Computed values

With PBEsol, we obtain for Fr2RbH3 [I4/mmm] a lowest optical phonon at the zone centre (negative if imaginary) of 24.68 cm⁻¹, a mean electronic relative permittivity of 3.562, a long-wavelength refractive index (mean over directions) of 1.887 and a birefringence (extraordinary less ordinary index) of -0.019.
Measurements on unstrained Zn2GeO4 (R-3) find a static permittivity of 7.02 (polycrystal, infrared dispersion analysis). With PBEsol, we obtain for Zn2GeO4 [I-42m, No. 121] (on the lattice of Zn2SiO4) a static permittivity of 7.5.
With PBE0, we obtain for Al2RuTi [I-4m2, No. 119] a calculated band gap of 1.55 eV.
Calculations on Pb3HgSe2Te2 [P3m1] with MS2 (remark: doubtful: it includes the strain energy of another functional's geometry) yield an energy of formation of -0.20 eV per atom.
Calculations on RuB [P-6m2, No. 187] (+3.6% biaxial strain in the (11-20) plane) with r2SCAN yield a strain normal to the (11-20) plane of -1.925 %.
Calculations on Ta6MoRh [Cmmm] with PBEsol yield a density of states within about 0.2 eV of the Fermi level of 0.662 states/eV per atom, a shear modulus (Hill average) of 80.62 GPa, a Young's modulus (Hill average) of 216.5 GPa, a Poisson's ratio (Hill average) of 0.343, a longitudinal speed of sound in a polycrystal of 4.592 km/s and a transverse speed of sound in a polycrystal of 2.245 km/s.
With HSE06, we obtain for CuYCaSe3 [Cmcm, No. 63] a density of 5.084 g/cm³, a mean distance to the nearest neighbour of 2.613 Å, a lattice constant a of 4.004 Å, a lattice constant b of 13.20 Å, a lattice constant c of 10.62 Å and a mean distance from the Ca site to its 6 nearest neighbours of 3.037 Å.
With HSE06, we obtain for RuRhPbO6 [P312] (at 8 GPa) a net moment of 0.33 μB per atom.
Calculations on Sc2C [P-3m1] with HSE06 yield a lowest optical phonon at the zone centre (negative if imaginary) of 203.7 cm⁻¹.
With r2SCAN, we obtain for Zn2Ni2NbTi [P-3m1, No. 164] (+1% uniaxial strain along [1-100]) a lowest optical phonon at the zone centre (negative if imaginary) of 103.2 cm⁻¹.
With LDA, we obtain for LiSrN [I4mm, No. 107] an energy of formation of -0.21 eV per atom.
With r2SCAN, we obtain for Ir2Nb [I4_1/amd, No. 141] a volume of 15.9 Å³ per atom.
With r2SCAN, we obtain for Ta2Y2GeSi [P4mm, No. 99] a density of states within about 0.2 eV of the Fermi level of 0.932 states/eV per atom, a Drude plasma energy (mean over directions) of 2.893 eV, a Drude plasma energy (along c) of 2.786 eV, a resistivity times mean free path, ρλ (mean over directions) of 14.85 10⁻¹⁶ Ω m², a resistivity times mean free path, ρλ (in the basal plane) of 13.79 10⁻¹⁶ Ω m² and a resistivity times mean free path, ρλ (along c) of 17.57 10⁻¹⁶ Ω m².
With r²SCAN+D3(BJ), we obtain for Sn3ZrSe8 [P2/m, No. 10] an energy of formation of -0.70 eV per atom.
With PBEsol, we obtain for Au3ScLuLa [I4/mmm, No. 139] a volume of 21.6 Å³ per atom.
Calculations on D022 Al3V [I4/mmm, No. 139] (+1% biaxial strain in the (110) plane) with r2SCAN yield a volume of 14.7 Å³ per atom.
Calculations on α-N [Pa-3] (at 4.5 GPa) with vdW-DF3-opt1 yield a volume of 14.0 Å³ per atom.
With r²SCAN+D3(BJ), we obtain for Tl4H4Te3Se [P1, No. 1] (remark: doubtful: the cell and its end members may not have kept one structure) an energy of mixing from TlHSe and TlHTe in the P-1 structure of 3.527 meV/atom.
Calculations on Si2GeSn [R3m, No. 160] (+1.6% biaxial strain in the (0001) plane) with r2SCAN yield a strain normal to the (0001) plane of -0.625 %.
With SOGGA, we obtain for RhNiZn2 [I4/mmm] a density of states within about 0.4 eV of the Fermi level of 0.435 states/eV per atom.
With HSE06, we obtain for NiCo2Sn2 [P3m1] a density of states within about 0.2 eV of the Fermi level of 0.329 states/eV per atom, a shear modulus (Hill average) of 73.49 GPa, a Young's modulus (Hill average) of 190.4 GPa, an elastic constant C11 of 272.1 GPa, an elastic constant C12 of 146.1 GPa and an elastic constant C13 of 62.39 GPa.
Calculations on AuPd4 [Immm, No. 71] (+1.5% biaxial strain in the (010) plane) with r2SCAN yield a lowest optical phonon at the zone centre (negative if imaginary) of 64.25 cm⁻¹.
Calculations on HgCu2SiSeS3 [Cm, No. 8] with PBEsol yield a volume of 19.5 Å³ per atom.
Calculations on YRa2PO6 [Fm-3m, No. 225] with PBEsol yield a bulk modulus of 159 GPa.